Simulation summary

r2SCAN run on tetragonal strontium zinc gallium silicide (SrZn₂GaSi) in I4mm, no. 107 finished: ΔHf = -0.40 eV per atom
MACE-MPA-0 (machine-learned potential) run on rhombohedral scandium yttrium phosphide (ScY₂P) in R-3m, no. 166 finished: incompressibility = 50 GPa
MACE-MPA-0 (machine-learned potential) run on tetragonal Au-Ag-Zn compound Au₃AgZn₂ in P4/mmm, no. 123 finished: softest optical mode frequency at q = 0 (negative if unstable) = 46.49 cm-1
PBEsol run on TaPd2 in Immm, -0.75% uniaxial strain along [001] finished: atomic volume = 15.2 Å3/atom; vs measured: unstrained TaPd2 (Immm): volume 15.36 Å³/atom (diffraction)
PBEsol run on monoclinic Ti-Ta-W-Al compound Ti₄TaWAl₆ in C2/m, no. 12 finished: atomic volume = 15.7 Å3/atom
r2SCAN run on tetragonal Na-Rh-Ga compound NaRhGa in P4/nmm, no. 129 finished: ΔHf = -0.39 eV per atom
PBEsol run on orthorhombic Y-Au-Ag compound YAuAg in Cmcm, no. 63 finished: polycrystalline longitudinal elastic wave velocity vl = 3.738 km/s, polycrystalline transverse sound velocity = 1.787 km/s, elastic Debye temperature θD = 217.6 K
HSEsol run on B2 NiAl in Pm-3m finished: D(E) averaged from about 0.2 eV below to about 0.2 eV above EF = 0.295 states/eV per atom, mean Fermi velocity ⟨vF⟩ = 9.701 10⁵ m/s
PBEsol run on tetragonal Hf-Ni-Au compound Hf₂NiAu in P4mm, no. 99, same cell size and shape as Ti₂NiAu finished: D(E) averaged from about 0.2 eV below to about 0.2 eV above EF = 0.517 states/eV per atom, mean Fermi velocity ⟨vF⟩ = 4.427 10⁵ m/s, Drude ħω_p (rms average over x, y and z) = 4.587 eV, intraband plasma frequency ωp (E ∥ ab) = 4.724 eV, intraband plasma frequency ωp (E ∥ c) = 4.299 eV, product of resistivity and electron mean free path, averaged over directions = 12.10 10⁻¹⁶ Ω m²
SevenNet-l3i5 (machine-learned potential) run on Mg6NPAs2 in Fm-3m finished: atomic volume = 18.8 Å3/atom
r²SCAN+rVV10 run on orthorhombic tungsten niobium carbide (WNbC₂) in Pmm2, no. 25 finished: ΔHf = -0.22 eV per atom
PBEsol run on orthorhombic CaLaAgSeTe₂ in Cmcm, no. 63, same cell size and shape as SrLaAgSeTe₂ finished: softest optical mode frequency at q = 0 (negative if unstable) = 38.58 cm-1